DFT results

## AsNaSn (P3m1)
PET-OMat-S+D3(BJ) (machine-learned potential) results
Voigt–Reuss–Hill shear modulus: 21.52 GPa
E_Hill: 52.48 GPa
elastic stiffness coefficient c11: 71.23 GPa
elastic stiffness coefficient c12: 19.73 GPa
elastic stiffness coefficient c13: 13.60 GPa
elastic stiffness coefficient c33: 49.58 GPa

## RuGa2 (Fddd)
PET-OMAD-S (machine-learned potential) results
Voigt–Reuss–Hill shear modulus: 83.84 GPa
E_Hill: 215.1 GPa
Poisson's ratio (Voigt–Reuss–Hill average): 0.283
longitudinal wave velocity of the polycrystalline aggregate: 5.369 km s⁻¹
transverse acoustic velocity v_T in polycrystalline form: 2.953 km s⁻¹
Debye temperature derived from elastic moduli: 408.1 K
experiment: Debye temperature 450 K (orthorhombic TiSi2 type, ceramic, from elastic constants, ultrasonic pulse echo)

## PtO (P42/mmc)
DFT-r2SCAN results
Voigt–Reuss–Hill shear modulus: 42.86 GPa
E_Hill: 120.5 GPa
elastic stiffness coefficient c11: 276.6 GPa
elastic stiffness coefficient c12: 139.7 GPa
elastic stiffness coefficient c13: 192.5 GPa
elastic stiffness coefficient c33: 363.2 GPa

## Hg2Cd2Se3Te (P-4m2)
Stillinger-Weber (force field) results
Voigt–Reuss–Hill shear modulus: 21.84 GPa
E_Hill: 57.05 GPa
elastic stiffness coefficient c11: 77.72 GPa
elastic stiffness coefficient c12: 29.09 GPa
elastic stiffness coefficient c13: 38.44 GPa
elastic stiffness coefficient c33: 74.08 GPa

## In3P2As (P63mc)
GFN1-xTB (tight binding) results
Voigt–Reuss–Hill shear modulus: 21.25 GPa
E_Hill: 57.28 GPa
elastic stiffness coefficient c11: 92.24 GPa
elastic stiffness coefficient c12: 49.93 GPa
elastic stiffness coefficient c13: 41.50 GPa
elastic stiffness coefficient c33: 115.5 GPa

## BiSeO (I4/mmm)
PET-OMAD-S (machine-learned potential) results
Voigt–Reuss–Hill shear modulus: 19.54 GPa
E_Hill: 53.81 GPa
elastic stiffness coefficient c11: 119.6 GPa
elastic stiffness coefficient c12: 73.13 GPa
elastic stiffness coefficient c13: 44.48 GPa
elastic stiffness coefficient c33: 102.3 GPa

## Nb4Rh4Bi3Sb (P-43m)
PET-OMat-S (machine-learned potential) results
Voigt–Reuss–Hill shear modulus: 29.43 GPa
E_Hill: 81.77 GPa
max. Γ phonon freq. (computed cell): 205.7 1/cm
enthalpy of mixing ΔH_mix from the F-43m end members NbRhSb and NbRhBi: -1.618 meV per atom
Poisson's ratio (Voigt–Reuss–Hill average): 0.389
longitudinal wave velocity of the polycrystalline aggregate: 4.026 km s⁻¹

## F4La2S2Sr (I4/mmm)
PET-MAD-S 1.6 (machine-learned potential) results
Voigt–Reuss–Hill shear modulus: 42.81 GPa
E_Hill: 110.7 GPa
elastic stiffness coefficient c11: 152.3 GPa
elastic stiffness coefficient c12: 54.45 GPa
elastic stiffness coefficient c13: 63.65 GPa
elastic stiffness coefficient c33: 132.7 GPa

## AgBaNaSe4V (I-4)
SevenNet-0 (machine-learned potential) results
Voigt–Reuss–Hill shear modulus: 7.72 GPa
E_Hill: 21.34 GPa
elastic stiffness coefficient c11: 44.81 GPa
elastic stiffness coefficient c12: 25.53 GPa
elastic stiffness coefficient c13: 22.50 GPa
elastic stiffness coefficient c33: 39.83 GPa

## AgO2Rb5Te (P4/mmm)
DFT-PBEsol results
Voigt–Reuss–Hill shear modulus: 9.54 GPa
E_Hill: 24.96 GPa
elastic stiffness coefficient c11: 39.12 GPa
elastic stiffness coefficient c12: 8.40 GPa
elastic stiffness coefficient c13: 13.73 GPa
elastic stiffness coefficient c33: 47.05 GPa

## Nb5Sn (Cmmm)
MACE-MPA-0 (machine-learned potential) results
Voigt–Reuss–Hill shear modulus: 50.53 GPa
E_Hill: 138.5 GPa
Poisson's ratio (Voigt–Reuss–Hill average): 0.371
longitudinal wave velocity of the polycrystalline aggregate: 5.338 km s⁻¹
transverse acoustic velocity v_T in polycrystalline form: 2.420 km s⁻¹
Debye temperature derived from elastic moduli: 306.0 K

## AgLiO4S (I-4)
DFT-PBEsol results
Voigt–Reuss–Hill shear modulus: 11.62 GPa
E_Hill: 32.23 GPa
elastic stiffness coefficient c11: 63.43 GPa
elastic stiffness coefficient c12: 35.75 GPa
elastic stiffness coefficient c13: 43.24 GPa